Computed values

When RuNi3Si2 [P-3m1] is calculated with PET-OMat-S (machine-learned potential), the elastic stiffness c44 is 66.84 GPa.
We ran SevenNet-0 (machine-learned potential) on Nb2WCN2 [P3m1] and found that its elastic stiffness c44 is 104.8 GPa, its νH is 0.305, its polycrystalline longitudinal sound velocity is 6.480 km/s, its polycrystalline transverse sound velocity is 3.429 km/s and its θD from elastic constants is 511.3 K.
When CuCo2Ni [No. 187] is calculated with EAM (force field), the elastic stiffness c44 is 53.91 GPa, the νH is 0.316, the polycrystalline longitudinal sound velocity is 5.267 km/s, the polycrystalline transverse sound velocity is 2.730 km/s and the θD from elastic constants is 405.8 K.
When InGaSeTe [P-6m2] is calculated with PET-MAD-S 1.6+D3(BJ) (machine-learned potential), the elastic stiffness c44 is 9.09 GPa and the νH is 0.254.
We ran MACE-MPA-0 (machine-learned potential) on Al2TaNbO8 [I-4m2] and found that its elastic stiffness c44 is 35.08 GPa, its νH is 0.369, its polycrystalline longitudinal sound velocity is 7.396 km/s, its polycrystalline transverse sound velocity is 3.370 km/s and its θD from elastic constants is 508.5 K.
We ran MACE-MPA-0 (machine-learned potential) on ScInN2 [R-3m] and found that its elastic stiffness c44 is 77.27 GPa, its νH is 0.252, its polycrystalline longitudinal sound velocity is 6.650 km/s, its polycrystalline transverse sound velocity is 3.828 km/s and its θD from elastic constants is 550.2 K.
We ran SevenNet-l3i5 (machine-learned potential) on In2CO [No. 187] and found that its elastic stiffness c44 is 56.07 GPa, its νH is 0.329, its polycrystalline longitudinal sound velocity is 5.008 km/s, its polycrystalline transverse sound velocity is 2.531 km/s and its θD from elastic constants is 337.0 K.
When Pt (Fm-3m) is measured, the C44 is 77 GPa (fcc). We ran r²SCAN on fcc platinum and found that its elastic stiffness c44 is 60.95 GPa.
We ran MACE-MPA-0 (machine-learned potential) on Mg5ZnSe6 [No. 123] and found that its elastic stiffness c44 is 41.75 GPa.
We ran PET-MAD-S 1.6 (machine-learned potential) on In2GaP3 [No. 156] and found that its elastic stiffness c44 is 31.85 GPa, its νH is 0.278, its estimated Vickers hardness (empirical correlation) is 5.366 GPa, its polycrystalline longitudinal sound velocity is 5.042 km/s, its polycrystalline transverse sound velocity is 2.796 km/s and its θD from elastic constants is 322.0 K.
When MnCdTe2 [No. 164] is calculated with PET-OMat-S (machine-learned potential), the elastic stiffness c44 is 6.72 GPa, the νH is 0.399, the polycrystalline longitudinal sound velocity is 3.055 km/s, the polycrystalline transverse sound velocity is 1.253 km/s and the θD from elastic constants is 141.2 K.
In the lab, unstrained HgTe (F-43m) shows a Poisson's ratio of 0.35 (290 K, Hill average from single-crystal stiffnesses) and a longitudinal speed of sound of 2.76 km/s (298 K). In the lab, unstrained HgTe (zinc blende, F-43m) shows a Debye temperature of 142 K (from elastic constants). We ran SevenNet-l3i5 (machine-learned potential) on wurtzite mercury telluride (cell parameters taken from CdTe) and found that its elastic stiffness c44 is 9.94 GPa, its νH is 0.363, its polycrystalline longitudinal sound velocity is 2.601 km/s, its polycrystalline transverse sound velocity is 1.206 km/s and its θD from elastic constants is 122.0 K.
When CGeSi4 [No. 156] is calculated with GFN1-xTB (tight binding), the elastic stiffness c44 is 34.71 GPa, the νH is 0.338, the estimated Vickers hardness (empirical correlation) is 5.036 GPa, the polycrystalline longitudinal sound velocity is 6.830 km/s, the polycrystalline transverse sound velocity is 3.382 km/s and the θD from elastic constants is 425.8 K.
Experimentally, SiC (3-layer polytype, F-43m) has a Debye temperature of 1110 K (calorimetric, T→0 limit from published cryogenic heat capacities). Experimentally, SiC (alpha, P63mc) has a Poisson's ratio of 0.142 (ceramic, 298 K, sintered, >98 wt% SiC, bulk density 3.14-3.18 g/cm3). Experimentally, SiC (phase not stated) has a Vickers hardness of 2600 kgf/mm² and a transverse speed of sound of 7640 m/s (ceramic, density 3.1 g/cm3, acoustic microscopy pulse echo). Experimentally, SiC (α, P63mc) has a longitudinal speed of sound of 12.06 km/s (ceramic, 1% voids, 3.177 g/cm3). When wurtzite silicon carbide is calculated with PET-OMat-S (machine-learned potential), the elastic stiffness c44 is 155.1 GPa, the νH is 0.155, the estimated Vickers hardness (empirical correlation) is 28.27 GPa, the polycrystalline longitudinal sound velocity is 12.03 km/s, the polycrystalline transverse sound velocity is 7.686 km/s and the θD from elastic constants is 1148 K.
When WNi [No. 166] is calculated with SevenNet-l3i5 (machine-learned potential) (remark: doubtful: the cell is unstable against strain in DFT), the elastic stiffness c44 is 87.71 GPa.
We ran PBEsol on SnGeSSe [No. 156] and found that its elastic stiffness c44 is 18.55 GPa, its νH is 0.279, its polycrystalline longitudinal sound velocity is 3.051 km/s, its polycrystalline transverse sound velocity is 1.688 km/s and its θD from elastic constants is 194.7 K.
We ran PET-OMAD-S (machine-learned potential) on MgZnSi2O6 [No. 146] and found that its elastic stiffness c44 is 66.81 GPa.
We ran LDA on Ga3PAsSb [No. 156] (remark: doubtful) and found that its elastic stiffness c44 is 37.13 GPa, its νH is 0.263, its estimated Vickers hardness (empirical correlation) is 5.892 GPa, its polycrystalline longitudinal sound velocity is 4.823 km/s, its polycrystalline transverse sound velocity is 2.735 km/s and its θD from elastic constants is 317.6 K.
When Ta2WSi3C6 [No. 156] is calculated with PET-OMAD-S (machine-learned potential), the elastic stiffness c44 is 50.07 GPa.
When SiGe11 [No. 156] is calculated with PBEsol, the elastic stiffness c44 is 39.14 GPa, the νH is 0.222, the estimated Vickers hardness (empirical correlation) is 7.162 GPa, the polycrystalline longitudinal sound velocity is 5.109 km/s, the polycrystalline transverse sound velocity is 3.056 km/s and the θD from elastic constants is 356.4 K.
We ran PET-OMAD-S (machine-learned potential) on Sn3C2Ge [No. 156] and found that its elastic stiffness c44 is 38.24 GPa.
We ran PET-OMat-S (machine-learned potential) on dicobalt arsenide [No. 129] and found that its elastic stiffness c44 is 18.48 GPa and its νH is 0.371.
Experimentally, unstrained LaSe (Fm-3m) has a Debye temperature of 231 K (calorimetric, low-temperature specific heat). When lanthanum monoselenide [No. 225] (cell parameters taken from LaTe) is calculated with PBE, the elastic stiffness c44 is 10.64 GPa, the νH is 0.257, the polycrystalline longitudinal sound velocity is 2.970 km/s, the polycrystalline transverse sound velocity is 1.700 km/s and the θD from elastic constants is 172.9 K.
When Mg3Al [No. 221] is calculated with PBE+U, the elastic stiffness c44 is 26.29 GPa, the νH is 0.273, the polycrystalline longitudinal sound velocity is 6.195 km/s, the polycrystalline transverse sound velocity is 3.464 km/s and the θD from elastic constants is 415.6 K.